In experiments on ScCl3 (R-3), a = 6.384, c = 17.78 Å (BiI3 type). vdW-DF2 predicts that scandium trichloride (ScCl3) (R-3) has a cell length a of 6.509 Å and a cell length c of 17.910 Å.

Experimentally, CuAlSe2 (I-42d) has a = 5.602, c = 10.95 Å (chalcopyrite). optB88-vdW predicts that chalcopyrite copper aluminum selenide (I-42d) has a cell length a of 5.649 Å and a cell length c of 11.135 Å.

Experimentally, NbFeSb (F-43m) has a = 5.95 Å (half-Heusler, ceramic). MS2 gives niobium iron antimonide half-Heusler a cell length a of 5.897 Å.

When YFe2 (Fd-3m) is measured, a = 7.356 Å (MgCu2 type). DFT-LDA gives C15 YFe2 (Fd-3m) a cell length a of 7.017 Å.

In experiments on Zr3Au (Pm-3n), a = 5.482 Å (A15). LAK predicts that A15 Zr3Au (Pm-3n) has a cell length a of 5.593 Å.

Measurements on VBO3 (R-3c) find a = 4.573, c = 14.32 Å (diffraction). r2SCAN+D4 gives calcite-type vanadium(III) borate (R-3c) a cell length a of 4.612 Å and a cell length c of 14.468 Å.

As measured, ZnMn2O4 (I41/amd) has a = 5.75, c = 9.17 Å (hetaerolite). revPBE+D3 gives zinc manganese oxide (ZnMn2O4) (I4_1/amd) a cell length a of 5.716 Å and a cell length c of 9.374 Å.

As measured, Cu2NiSn (Fm-3m) has a = 5.984 Å (D0_3). BLYP predicts that Heusler Cu2NiSn has a cell length a of 6.214 Å.

As measured, HfRh (Pm-3m) has a = 3.227 Å (experimental value quoted from Pearson's Handbook). revPBE+D3 predicts that HfRh (Pm-3m) has a cell length a of 3.231 Å.

Experimentally, Ru2TiGe (Fm-3m) has a = 6.034 Å (polycrystal, 300 K, powder X-ray diffraction). DFT (PBEsol) predicts that Ru2TiGe (Fm-3m) has a cell length a of 6.012 Å.

When Ba3Bi2TeO9 (P-3c1) is measured, a = 6.183, c = 14.864 Å (diffraction). DFT-LDA gives Ba3Bi2TeO9 (P-3c1) a cell length a of 6.138 Å and a cell length c of 14.494 Å.

When FeSO4·H2O (C2/c) is measured, a = 7.086, b = 7.554, c = 7.78 Å (monoclinic kieserite type (alpha), single crystal, 293 K, C2/c setting, single-crystal XRD, on the paper's own axes). AM05 gives kieserite-type FeSO4·H2O a cell length a of 6.810 Å, a lattice parameter b of 7.866 Å, a cell length c of 7.615 Å and a crystallographic angle β of 115.03 deg.

Experiment gives EuIrGe3 (I4mm) a = 4.43, c = 10.041 Å (tetragonal BaNiSn3-type, powder XRD). optB88-vdW predicts that EuIrGe3 (I4mm) has a cell length a of 4.469 Å and a cell length c of 10.093 Å.

Experimentally, LaAgSb2 (P4/nmm) has a = 4.391, c = 10.848 Å (tetragonal ZrCuSi2-type, powder XRD). DFT (r2SCAN) gives LaAgSb2 (P4/nmm) a cell length a of 4.404 Å and a cell length c of 11.087 Å.

As measured, KH (Fm-3m) has a = 5.7 Å (B1). revPBE gives rock-salt potassium hydride a cell length a of 5.824 Å.

As measured, AuSc (Pm-3m) has a = 3.369 Å (experimental lattice constant quoted from earlier work). LAK predicts that CsCl-type AuSc has a cell length a of 3.426 Å.

Experiment gives SrCrO4 (P21/c) a = 7.065, b = 7.376, c = 6.741 Å (monazite-type, P21/n setting, powder XRD, on the paper's own axes). BLYP gives monoclinic strontium chromate(VI) a cell length a of 6.929 Å, a lattice parameter b of 7.566 Å, a cell length c of 8.779 Å and a crystallographic angle β of 126.14 deg.

As measured, CuS (P63/mmc) has a = 3.796, c = 16.36 Å (diffraction). revPBE+D3 predicts that hexagonal copper(II) sulphide has a cell length a of 3.732 Å and a cell length c of 16.081 Å.

In experiments on SrBi2Nb2O9 (Cmc21), a = 25, b = 5.506, c = 5.506 Å (diffraction, on the paper's own axes). revPBE+D3 predicts that strontium bismuth niobium oxide (SrBi2Nb2O9) (Cmc2_1) has a cell length a of 24.764 Å, a lattice parameter b of 5.563 Å and a cell length c of 5.568 Å.

When HgIn2Te4 (I-4) is measured, a = 6.186, c = 12.37 Å (defect chalcopyrite (uncertain), 298 K). r2SCAN+rVV10 predicts that defect chalcopyrite HgIn2Te4 (I-4) has a cell length a of 6.284 Å and a cell length c of 12.457 Å.

Experiment gives Cu3Pd (Pm-3m) a = 3.65 Å (L1_2). SCAN predicts that L12 Cu3Pd (Pm-3m) has a cell length a of 3.661 Å.

As measured, Mn7O12Si (I41/acd) has a = 9.432, c = 18.703 Å (cell quoted from de Villiers). revPBE gives braunite (Mn7O12Si) a cell length a of 9.609 Å and a cell length c of 18.842 Å.

Measurements on Tl2Ba2CaCu2O8 (I4/mmm) find a = 3.856, c = 29.34 Å (Tl-2212, tetragonal I4/mmm, single crystal, X-ray diffraction). BEEF-vdW gives Tl-2212 (TBCCO-2212) a cell length a of 3.915 Å and a cell length c of 30.445 Å.

When BeAl2O4 (Pnma) is measured, a = 9.402, b = 5.475, c = 4.426 Å (diffraction, on the paper's own axes). r2SCAN+D3 predicts that BeAl2O4 (Pnma) has a cell length a of 9.372 Å, a lattice parameter b of 5.456 Å and a cell length c of 4.410 Å.